Simulation summary

Compound	Space group	Case	Method	Remark	Result
Tl$_{12}$Ti$_5$O$_{16}$	#217	-	DFT-r2SCAN	-	density ρ 7.13 g/cm3; signed distance to the hull of all other phases (positive above) 89 meV/atom; cohesive energy (E$_{coh}$) 4.70 eV per atom
NaLi$_{10}$Ca$_4$NbSi$_4$S$_{20}$	#23	-	DD-r²SCANH with spin-orbit coupling	-	calculated VBM–CBM gap 3.2 eV
NdTa$_2$O$_5$N	#62	-	DFT-HSE06	-	density ρ 8.70 g/cm3; signed distance to the hull of all other phases (positive above) 53 meV/atom
Na(HNO$_3$)$_3$(NO$_3$)	#146	-	r²SCAN+rVV10	-	density ρ 1.95 g/cm3; signed distance to the hull of all other phases (positive above) 24 meV/atom; cohesive energy (E$_{coh}$) 3.69 eV per atom
Ti6InGa	Cmmm	-	DFT-r2SCAN	-	volume per atom 17 Å³ per atom
TlAg$_{47}$S$_{24}$	#10	(101) face	DFT-r2SCAN	-	E$_{surf}$ 0.3 J m-2
LaTcRuSi$_2$	#119	-	DFT-r2SCAN	-	volume per atom 18 Å³ per atom
ScZrRu2	Fm-3m	(110) surface	DFT-r2SCAN	-	E$_{surf}$ 2.3 J m-2
Rb$_{10}$LaIr$_9$O$_{30}$	#166	-	DFT-r2SCAN	-	density ρ 6.43 g/cm3; signed distance to the hull of all other phases (positive above) -6 meV/atom; cohesive energy (E$_{coh}$) 4.53 eV per atom
MgBe$_3$Te$_4$	#26	-	DFT-HSE06	-	calculated minimum direct band gap 2.92 eV
CsCa3Ir	P21/c	-	DFT-r2SCAN	-	net magnetic moment μ 0.0 μB per atom
VMnP	P-62m	(20-21) surface	r²SCAN+rVV10	-	E$_{surf}$ 2.1 J m-2
Ca$_2$LaYGa$_2$O$_8$	#26	(100) face	DFT-r2SCAN	-	E$_{surf}$ 1.2 J m-2
wurtsalt ZnZrN2	P3m1	-	derived from HSE06, and from the study of doping limits (r²SCAN, against HSE06's band edges)	-	energy span from the hole-doping limit to the electron-doping limit 1.05 eV
Ba$_6$SrCuSn$_8$O$_{24}$	#63	-	r²SCANh	-	calculated VBM–CBM gap 2.2 eV
Sc6HfZr2	Amm2	(104) surface	DFT-PBEsol	-	E$_{surf}$ 1.5 J m-2
PbHfO$_4$	#18	-	DFT-r2SCAN	-	heat of formation -2.4 eV per atom
Mg$_3$Ni$_3$Al$_2$	#123	-	r²SCAN, Reuss's bound at 300 K	-	r2SCAN-calculated K$_{Reuss}$ at 300 K 77.8 GPa
Ti7MoN8	R-3m	-	DFT-r2SCAN	-	G 188 GPa; tensile modulus 468 GPa
Sr$_2$LaSbS$_2$	#164	(01$\bar{1}$1) face	r²SCAN+rVV10	perhaps lowered by a distortion	E$_{surf}$ 0.8 J m-2
LiSrAs	#62	(013) face	r²SCAN+rVV10	-	E$_{surf}$ 0.9 J m-2
HfTi$_2$Ir$_5$	#65	-	OFR2	-	calculated VBM–CBM gap 0.0 eV
LaMg$_2$PN$_4$	#121	-	an estimate of Ce³⁺'s light (r²SCAN+U ΔSCF and a learned potential's force constants, scaled to measurement)	-	estimated photon energy of 5d → 4f emission from trivalent cerium 2.28 eV
Nd$_4$SmTbTa$_2$N$_8$	#5	(20$\bar{1}$) face	DFT-r2SCAN	on the Nd2TbTaN3 side of (20−1), N next to Nd, H to N and Nd	dissociation barrier of adsorbed NH$_3$ (r2SCAN) 0.41 eV; transition-state (TS) energy for NH$_3$ splitting at the r2SCAN level -0.31 eV